Calculated properties

Task: estimate the LDA result for trigonal FeTe2 [No. 164] (remark: not the ground state).
Answer: V/N 22.4 Å^3/atom
In the lab, FeTe2 (Pnnm) shows a volume of 21.44 Å³/atom (diffraction).

Q: What does PBE+U give for trigonal Cs2LiFeF6 [No. 164]?
A: The net spin moment is 0.50 μB per atom.

Task: estimate the LDA result for monoclinic GeSi2O6 [No. 5] (remark: doubtful).
Answer: harmonic average of the effective mass of holes over crystal directions 3.422 m_e

Q: What does HSE06@PBE give for tetragonal ordered Hf0.5Zr0.5O2 [No. 115] (ε_[110] = -1.6%, uniaxial)?
A: The calculated E_gap is 6.27 eV.

Task: estimate the GFN1-xTB (tight binding) result for trigonal In5AlN6 [No. 157].
Answer: V/N 16.5 Å^3/atom

Task: estimate the PBEsol result for δ-Ni2Si (ε_biax = +1.5% in the (001) plane).
Answer: length of lattice vector a 4.989 angstrom, b 3.756 angstrom, c-axis lattice parameter 6.917 angstrom, crystallographic density Dx 7.456 g cm⁻³, mean nearest-neighbour distance 2.299 angstrom and minimum first-shell coordination distance d_min of Si 2.273 angstrom
As measured, Ni2Si (Pnma) has a = 4.992, b = 3.741, c = 7.061 Å (on the paper's own axes). As measured, unstrained Ni2Si (Pnma) has a density of 7.4 g/cm³ (300 K).

Q: What does MACE-MPA-0 (machine-learned potential) give for monoclinic ordered Ta0.5Nb0.5N [No. 8]?
A: The V/N is 10.9 Å^3/atom.

Q: What does PBEsol give for orthorhombic ordered GaP0.75As0.25 [No. 38]?
A: The calculated direct band gap is 1.037 eV.

Q: What does r2SCAN give for tetragonal Ag2PdSn [No. 129]?
A: The density of states within about 0.2 eV of the Fermi energy is 0.328 states/eV per atom.

Task: estimate the PBE+D3(BJ) result for trigonal ordered InTe0.25Se0.5S0.25 [No. 156].
Answer: V/N 29.9 Å^3/atom

Q: What does EAM (force field) give for tetragonal MoAl3 [No. 139] (remark: doubtful: it relaxed to a cell whose proportions differ from the given one's by over 8%; without LO-TO splitting)?
A: The ω_max(Γ) is 268 cm-1.

Task: estimate the PBEsol result for rhombohedral RbGeI3 [No. 160] (ε_biax = +1.5% in the (10-10) plane).
Answer: average of the two in-plane principal stresses (tension taken as positive) 0.391 GPa

Task: estimate the GFN1-xTB (tight binding) result for monoclinic Ti2NbVN4 [No. 12] (remark: without LO-TO splitting).
Answer: ω_max(Γ) 559 cm-1

Task: estimate the LDA result for trigonal In2AlBi3 [No. 156].
Answer: V/N 34.6 Å^3/atom

Q: What does MACE-MPA-0 (machine-learned potential) give for hexagonal delafossite CuScO2?
A: The bulk modulus is 139 GPa.

Task: estimate the LDA result for Ga4TeSeS2 [P3m1].
Answer: Voigt–Reuss–Hill shear modulus 21.37 GPa, VRH-averaged elastic modulus E 53.45 GPa, single-crystal elastic constant C11 100.0 GPa, single-crystal elastic constant C12 27.71 GPa and single-crystal elastic constant C13 15.60 GPa